First-principles data

Ba2YInTe5 in Cmc21 was studied in PBEsol, where its atomic volume equals 35.0 Å³ per atom. In the lab, Ba2YInTe5 (Cmc21) shows a volume of 35.49 Å³/atom (153 K, diffraction).
alpha-GeSe was studied in PBE0, where its atomic volume equals 24.2 Å³ per atom. When GeSe (Pnma) is measured, the volume is 22.57 Å³/atom (diffraction).
B₆Sr in Pm-3m was studied in SCAN, where its atomic volume equals 10.4 Å³ per atom.
CoGa3 in P42/mnm was studied in HSE06, where its atomic volume equals 15.3 Å³ per atom. As measured, it has a volume of 15.60 Å³/atom (diffraction).
Within revPBE, orthorhombic Co₂Si is found to have an atomic volume of 10.8 Å³ per atom. Experiment gives it a volume of 10.89 Å³/atom (diffraction).
Within optB88-vdW, LiBO2 in P21/c is found to have an atomic volume of 9.3 Å³ per atom. Measurements on it find a volume of 9.26 Å³/atom (diffraction).
K₂Mn(SO₄)₂·2H₂O in P-1 was studied in PBE+U, where its atomic volume equals 12.7 Å³ per atom. Experiment gives K2Mn(SO4)2·2H2O (P-1) a volume of 11.94 Å³/atom (diffraction).
Within BEEF-vdW, CaZn2P2 in P-3m1 is found to have an atomic volume of 19.6 Å³ per atom. In the lab, it shows a volume of 19.31 Å³/atom (diffraction).
Within RPBE, B₂Co₃Y in P6/mmm is found to have an atomic volume of 11.1 Å³ per atom. As measured, B2Co3Y (P6/mmm) has a volume of 11.18 Å³/atom (diffraction).
CdCsSe₃Y in Cmcm was studied in HSE06, where its atomic volume equals 32.4 Å³ per atom. In experiments on CdCsSe3Y (Cmcm), the volume is 30.91 Å³/atom (153 K, diffraction).
alpha-BiB3O6 in C2 was studied in r2SCAN0, where its atomic volume equals 11.2 Å³ per atom. Experiment gives BiB3O6 (C2) a volume of 11.13 Å³/atom (diffraction).
Within r2SCANh, halite (ClNa) is found to have an atomic volume of 22.0 Å³ per atom. In the lab, it shows a volume of 22.43 Å³/atom (diffraction).
Within optB88-vdW, ErSi in Cmcm is found to have an atomic volume of 20.9 Å³ per atom. In experiments on it, the volume is 20.49 Å³/atom (diffraction).
1:2 ordered perovskite Ba₃MgNb₂O₉ was studied in revPBE, where its atomic volume equals 14.3 Å³ per atom. Experiment gives it a volume of 13.64 Å³/atom (diffraction).
MnP-type PtSi was studied in RPBE, where its atomic volume equals 15.6 Å³ per atom. In the lab, PtSi (Pnma) shows a volume of 14.95 Å³/atom (diffraction).
Within r2SCAN+D3, O₁₈Pb₂Se₅V₃ in Pnma is found to have an atomic volume of 14.4 Å³ per atom. As measured, it has a volume of 14.74 Å³/atom (293 K, diffraction).